First-principles data

Formula	Symmetry	System	Theory	Volume [Å3/atom]	measured
chalcopyrite AgGaS2	I-42d	-1.2% uniaxial strain along [110]	r2SCAN meta-GGA	21.4	unstrained AgGaS2 (I-42d): volume = 21.30 Å³/atom (diffraction)
CaAgSI	R-3m, #166	-	vdW-DF3-opt1	26.6	-
Li2MgI4 (lithium magnesium iodide)	Cmmm, #65	-	r2SCAN+D3(BJ)	29.9	-
PbCdSn2Te4 (lead cadmium tin telluride)	P2/m, #10	-0.8% uniaxial deformation along [001]	DFT (PBEsol)	30.6	-
Al4N3P	P-43m, #215	-	DFT-LDA	12.4	-
Ta3Ti3CN2	P3m1, #156	-	HSE06 hybrid DFT	12.9	-
HfTa2NbC4 (hafnium tantalum niobium carbide)	Pmm2, #25	-	r2SCAN+SOC	11.4	-
Sr-Ni-Au-Zn compound SrNiAuZn	R3m, #160	-	HSE06 hybrid DFT	21.9	-
Ti4C2AsSe	P-6m2, #187	-	BEEF-vdW	13.5	-
Sc2ZnHfO6 (scandium zinc hafnium oxide)	R3, #146	-	r2SCAN meta-GGA	11.7	-
SrCaAuSb (strontium calcium gold antimonide)	F-43m, #216	-	DFT (PBEsol)	27.3	-
Ti-Cu compound Ti3Cu	Pm-3n, #223	-	PET-OMAD-S (machine-learned potential)	14.9	Ti3Cu (P4/mmm): volume = 15.53 Å³/atom (diffraction)
Pb3Sn2SeTe4	I4mm, #107	-1.2% uniaxial deformation along [100]	DFT-LDA	30.4	-
Hf-Ir compound HfIr	P4/mmm, #123	-	r2SCAN-L	17.4	-
KLaGeF6	P3	-	PET-MAD-S 1.6 (machine-learned potential)	15.5	-
Sb4O7	P-1, #2	-	HSE06 hybrid DFT	15.1	-
La-Co-Al compound LaCoAl5	P4/mmm, #123	-	DFT (PBEsol)	18.2	-
Sc3InO (scandium indium oxide)	Pm-3m, #221	-	PET-OMAD-S (machine-learned potential)	16.9	-
YSH	P-6m2	+0.8% biaxial strain in the (11-20) plane	AM05	14.8	-
cadmium(II) selenide	R3m, #160	-	Stillinger-Weber (force field)	27.7	CdSe (P63mc): volume = 28.05 Å³/atom (diffraction)
BaClBr	Pnma, #62	-	HSE06 hybrid DFT	34.7	-
V-Ni compound V5Ni	Cmmm, #65	at a pressure of 1.5 GPa	N12	12.4	-
hexagonal close-packed titanium	-	-	spline MEAM (force field)	17.4	volume = 17.66 Å³/atom (diffraction)
Ir2ZnGe	P4/mmm	-	DFT (PBEsol)	13.7	-